DFT results

DFT (PBEsol) run on SrPdH4 in Immm finished: ΔEf = -0.4 eV atom⁻¹
DFT (r2SCAN) run on Al2PtMo in P4/mmm, tetragonal (remark: doubtful: differences from other cells or methods may come from unequal k-meshes, smearings or other settings) finished: minimum optical phonon frequency ω_min at the Γ point (imaginary modes negative) = 113.2 cm-1
hybrid DFT (HSE06) run on Pb4Sn2S3Se3 in C2/m finished: unit-cell parameter a = 18.57 angstrom, unit-cell edge length b = 4.251 angstrom, cell parameter along the c axis = 8.540 angstrom, theoretical density = 7.083 g cm⁻³, nearest-neighbor distance averaged over all atoms = 2.944 angstrom, β (conventional cell) = 103.3 degrees
HSE06+D3(BJ) run on ZrTi2S3Se3 in P3m1, trigonal, at a pressure of 2 GPa finished: D(E) averaged from about 0.2 eV below to about 0.2 eV above EF = 0.109 states/eV per atom
DFT (r2SCAN) run on Ag2HgZrTe4 in I-42m finished: theoretical density = 6.212 g cm⁻³, nearest-neighbor distance averaged over all atoms = 2.788 angstrom, unit-cell parameter a = 6.492 angstrom, cell parameter along the c axis = 12.91 angstrom, average distance from the Zr site to its 4 nearest neighbors = 2.770 angstrom
PET-MAD-S 1.6 (machine-learned potential) run on chalcopyrite TlAgSe2 finished: volume per atom = 29 Å^3/atom [experiment: TlAgSe2 (P-31m): volume = 28.01 Å³/atom (diffraction)]
r2SCAN+rVV10 run on Pd2NiSc9 in Immm, orthorhombic finished: calculated bandgap energy = 0.0 eV
PET-OMat-S (machine-learned potential) run on BiIrTi6 in Pm-3, cubic, (001) in-plane biaxial strain of +1% finished: minimum optical phonon frequency ω_min at the Γ point (imaginary modes negative) = 94.64 cm-1